Calculated properties

titanium vanadium oxide (TiVO₄) (P2₁/m, #11), -4.5% (100) biaxial strain / GGA-PBE (remark: doubtful: the cell's symmetry or starting geometry may have kept it from a lower structure) / calculated bandgap: 0.30 eV
SiC (R-3m, #166) / PET-OMAD-S (machine-learned potential) / atomic volume: 10.9 Å3/atom [measured: SiC (R3m): volume = 10.35 Å³/atom (diffraction)]
tetragonal PbTiO₃ (P4mm, #99) / PBEsol0 / calculated bandgap: 3.74 eV
BC8 Ge, P = 2 GPa / Tersoff (force field) / lowest q = 0 optical phonon frequency ν_opt (minus sign if imaginary): 112.3 cm⁻¹
RbO (F-43m) / LDA / formation energy: -0.45 eV/atom [measured: Rb2O2 (Immm): formation enthalpy = -472 kJ/mol (298 K)]
Cs₂Ge₂Br₃I₃ (Cm, #8) / GGA-PBEsol / harmonic mean of the directional hole effective masses: 0.056 m_0
tantalum niobium vanadium nitride (TaNb₂VN₄) (R3m, #160), P = 4.5 GPa / SCAN / atomic volume: 10.2 Å3/atom
wurtzite LiBr, uniaxial [1-100] strain of -1.5% / r²SCAN / calculated bandgap: 5.59 eV [measured: unstrained LiBr (NaCl structure, Fm-3m): band gap = 7.95 eV]